Task: estimate the HSE06 result for Te at the Se position (site 2 of 3) in Cd$_{2}$Zn$_{4}$S$_{3}$Se$_{3}$ in #25 (1 in every 6 substituted).
Answer: theoretical largest E$_{g}$ near the Fermi energy 1.949 eV and theoretical energy separation between the highest filled and lowest empty states 1.949 eV

Task: estimate the r2SCAN+D3(BJ) result for Bi at the S position (site 3 of 3) in CdZn$_{3}$S$_{3}$Te in #8 (1 in every 12 substituted).
Answer: theoretical largest E$_{g}$ near the Fermi energy 0.535 eV and theoretical energy separation between the highest filled and lowest empty states 0.000 eV

Q: What does HSE06 give for Bi$_{3}$InSe$_{6}$ in #11?
A: The theoretical largest E$_{g}$ near the Fermi energy is 0.977 eV and the theoretical energy separation between the highest filled and lowest empty states is 0.977 eV.
Measurements on Bi1.5In0.5Se3 (alloy, R-3m) find a band gap of 0.6 eV (film, optical).

Q: What does r2SCAN+D3(BJ) give for a neutral missing Br atom in BaH$_{2}$O$_{7}$Br$_{2}$ in #15 (supercell of 24 atoms)?
A: The theoretical largest E$_{g}$ near the Fermi energy is 1.769 eV and the theoretical energy separation between the highest filled and lowest empty states is 1.769 eV.

Task: estimate the MS-PBEl result for a neutral H interstitial in CsKSeF$_{6}$ in #149 (supercell of 27 atoms).
Answer: theoretical largest E$_{g}$ near the Fermi energy 4.088 eV and theoretical energy separation between the highest filled and lowest empty states 4.088 eV

Task: estimate the DD-RSH-CAM result for Zn at the B position in GaAlBN$_{3}$ in #4 (1 in every 6 substituted).
Answer: theoretical largest E$_{g}$ near the Fermi energy 4.324 eV, theoretical energy separation between the highest filled and lowest empty states 0.000 eV, M$_{tot}$ per cell 1 Bohr magnetons and maximum atom-resolved spin moment 0.286 Bohr magnetons

Task: estimate the HSE06 result for Ta at the Nb position in NbAsO$_{5}$ in #85 (1 in every 8 substituted) (remark: doubtful: the cell isn't fully relaxed).
Answer: theoretical largest E$_{g}$ near the Fermi energy 5.157 eV and theoretical energy separation between the highest filled and lowest empty states 5.157 eV

Task: estimate the HISS result for a neutral missing S atom (site 4 of 5) in Zn$_{6}$S$_{5}$Se in #6 (supercell of 24 atoms).
Answer: theoretical largest E$_{g}$ near the Fermi energy 2.279 eV and theoretical energy separation between the highest filled and lowest empty states 2.279 eV